First-principles data

With r²SCAN, we obtain for the niobium molybdenum silicide NbMoSi4 in No. 12 (at 3 GPa) a volume per atom of 13.8 Å^3/atom.
With MACE-MPA-0 (machine-learned potential), we obtain for the Sc-Pd-Ag compound Sc4PdAg in No. 65 a volume per atom of 21.4 Å^3/atom.
With HSE06, we obtain for Ca2SeH2 in No. 139 a volume per atom of 16.9 Å^3/atom.
With SevenNet-l3i5+D3(BJ) (machine-learned potential), we obtain for B4Se4Cl3F in Amm2 a volume per atom of 24.4 Å^3/atom.
With r2SCAN+SOC, we obtain for Be2Pb3S3Se2 in No. 166 a volume per atom of 21.3 Å^3/atom.
Calculations on the Ba-Rh-Zn compound BaRhZn2 in No. 160 with SOGGA11 yield a volume per atom of 25.7 Å^3/atom.
Calculations on YCo2SiAs in No. 42 with r2SCAN+rVV10 yield a volume per atom of 14.9 Å^3/atom.
Calculations on barium metastannate (BaSnO3) in No. 74 with r²SCAN yield a volume per atom of 14.1 Å^3/atom. Measurements on BaSnO3 (Pm-3m) find a volume of 13.87 Å³/atom (diffraction).
With r2SCAN+SOC, we obtain for the Zr-Hf-Al compound Zr3HfAl8 in No. 156 a volume per atom of 17.4 Å^3/atom.
Calculations on the aluminum selenide Al2Se5 in No. 87 (uniaxial [100] strain of -2%) with PBEsol yield a volume per atom of 23.2 Å^3/atom.
With r²SCAN, we obtain for Nb3In in Pm-3n (at 3 GPa) a volume per atom of 18.4 Å^3/atom. In experiments on Nb3In (Pm-3n) at ambient pressure, the volume is 18.64 Å³/atom (diffraction).
With PBEsol, we obtain for CmPd2 in Fd-3m (remark: not the ground state) a volume per atom of 18.4 Å^3/atom.